compound, space group, case, observed, functional, remark, result
rhombohedral LaAlO3, R-3c, -, formation enthalpy = -3588 kJ/mol for La2Al2O6 (298 K), DFT (PBEsol), -, E_form -3.4 eV/atom
GaBP2, P3m1, "(11-20) biaxial strain, ε = +1.6%", -, GW (G0W0@r2SCAN), -, calculated band gap Eg 0.9 eV
LaRh3B, Pm-3m, -, volume = 15.27 Å³/atom (diffraction), WC, -, mean atomic volume 15 Å³ per atom
Nb5Se4, I4/m, with the lattice vectors of Hf5Se4, "unstrained Nb5Se4 (I4/m): Debye temperature = 298 K (polycrystal, calorimetric, low-temperature heat capacity)", r2SCAN meta-GGA, -, C33 114.5 GPa; C44 52.90 GPa; Poisson's ratio (Voigt–Reuss–Hill average) 0.144; longitudinal sound velocity vl (polycrystalline) 3.945 km s⁻¹; polycrystalline shear wave velocity 2.545 km s⁻¹; θD from elastic constants 300.5 K
Sr2NiO3F, P4/nmm, -, -, DFT (PBEsol), without LO-TO splitting, maximum zone-center phonon frequency (no LO-TO splitting) 559 cm-1
L10 FeNi, -, -1.2% axial strain in the [001] direction, unstrained FeNi (P4/mmm): volume = 11.49 Å³/atom (diffraction), EAM (force field), -, mean atomic volume 10 Å³ per atom
CsLiSe, Cmcm, -, -, DFT (PBEsol), -, hole conductivity effective mass (directional harmonic mean) 1.178 mₑ; shear modulus (VRH average) 5.08 GPa; polycrystalline Young's modulus (Hill) 13.42 GPa; Poisson's ratio (Voigt–Reuss–Hill average) 0.320; longitudinal sound velocity vl (polycrystalline) 2.440 km s⁻¹
BaAu, Pnma, -, -, BEEF-vdW, -, electronic density of states near the Fermi level (within about 0.2 eV) 0.662 states/eV per atom
WAlO4, Immm, -, -, r2SCAN meta-GGA, -, E_form -2.6 eV/atom
TlAlF6, R-3, -, -, DFT-LDA, -, hole conductivity effective mass (directional harmonic mean) 2.719 mₑ
UPd2Si2, I4/mmm, +3.6% biaxial strain in the (001) plane, -, LDA (VWN), -, net spin moment 0.0 Bohr magnetons per atom
FeRh2Al3, P4/mmm, -, -, HSE06 hybrid DFT, -, electronic density of states near the Fermi level (within about 0.2 eV) 0.157 states/eV per atom
ZnIn4As4S, R3m, -, -, WC, doubtful: it includes the strain energy of another functional's geometry, E_form -0.3 eV/atom
C7H5P, Pc, -, -, r2SCAN+D3(BJ), -, mean atomic volume 12 Å³ per atom
MgSn2Cl6, C2/m, -, -, rVV10, -, E_form -1.5 eV/atom
Na2TeF6, P-31m, P-31m order with 67% unlike pairs, -, HSE06 hybrid DFT, -, strong-absorption edge at α = 10 × 10⁴ cm⁻¹ 5.676 eV; optical reflectance for 589 nm light 5.119 %; 589 nm refractive index 1.585; extinction coefficient κ (λ = 589 nm) 0.000; 193 nm refractive index 1.714; extinction coefficient κ (λ = 193 nm) 1.902
In3AlSn4, Cmmm, -, -, r2SCAN meta-GGA, -, E_form 0.2 eV/atom
NbRuSi, Pnma, -, -, DFT (PBEsol), -, mean atomic volume 15 Å³ per atom
Sn3Si7, Cm, -, -, AM05, doubtful: it includes the strain energy of another functional's geometry, E_form 0.1 eV/atom
Pt4Ni3, R3, "AFM, alternating (0001) planes", -, HSE06 hybrid DFT, -, electronic density of states near the Fermi level (within about 0.4 eV) 0.483 states/eV per atom; maximum local spin moment 1.411 μ_B; energy with respect to the ferromagnetically initialized state 89.14 meV per Ni atom
Pd5Cu4, I4/mmm, -, -, PET-MAD-S 1.6 (machine-learned potential), -, shear modulus (VRH average) 50.40 GPa; polycrystalline Young's modulus (Hill) 136.5 GPa; C11 229.1 GPa; C12 97.82 GPa; C13 141.4 GPa; C33 183.1 GPa
hexagonal Na2CO3, -, "(0001) biaxial strain, ε = -1.5%", -, BEEF-vdW, -, strain energy 2.700 meV per atom; average in-plane stress (tensile positive) -2.094 GPa
Sc4MnPd2Zn, R-3m, -, -, DFT (PBEsol), -, bulk modulus B 111 GPa
TaWNiAl, F-43m, -, -, RPA@r2SCAN, -, E_form 0.0 eV/atom